{"formula": "trigonal Se", "sg": "P3₁21", "case": "ε_biax = +2% in the (0001) plane", "xc": "LDA", "atomic volume [Å^3/atom]": 23.6, "lab value": "unstrained Se (P3121): volume 27.26 Å³/atom (diffraction)"}
{"formula": "rhombohedral AlBiO₆Sc₂", "sg": "R3", "case": "ε_[0001] = +2%, uniaxial", "xc": "SevenNet-0 (machine-learned potential)", "atomic volume [Å^3/atom]": 12.3}
{"formula": "orthorhombic B₃Ga₂P₅", "sg": "Imm2", "case": "ε_[001] = -2.4%, uniaxial", "xc": "PET-OMAD-S+D3(BJ) (machine-learned potential)", "E_strain [meV/atom]": 4.433, "applied uniaxial stress (σ > 0 for tension) [GPa]": -4.103}
{"formula": "rock-salt KCl", "sg": "Fm-3m", "xc": "HSE06@PBE", "calculated Eg (direct) [eV]": 6.479, "lab value": "band gap 8.5 eV (NaCl type)"}
{"formula": "Mo2S3Se", "sg": "P-6m2", "xc": "GFN1-xTB (tight binding)", "remark": "doubtful: it relaxed to a cell whose proportions differ from the given one's by over 8%", "atomic volume [Å^3/atom]": 18.4}
{"formula": "rhombohedral Al₃GePd₃Pt", "sg": "R3", "xc": "PBE", "atomic volume [Å^3/atom]": 15.0}
{"formula": "Cs2LiInCl6", "sg": "R-3m", "case": "+0.8% biaxial strain in the (0001) plane", "xc": "r2SCAN", "lattice constant a [Å]": 7.395, "lattice constant c [Å]": 36.13, "volumetric mass density [g/cm3]": 3.495, "mean nearest-neighbour distance [Å]": 2.770, "shortest In–neighbor distance in the first coordination shell [Å]": 2.526, "longest In–X distance (X = first-shell neighbor) [Å]": 2.536, "lab value": "unstrained Cs2LiInCl6 (R-3m): a = 7.318, c = 36.24 Å (diffraction)"}
{"formula": "trigonal MgS₂SeZn₂", "sg": "P3m1", "case": "+3% (0001) biaxial strain, out-of-plane dimension fixed", "xc": "revPBE", "calculated electronic band gap [eV]": 1.49}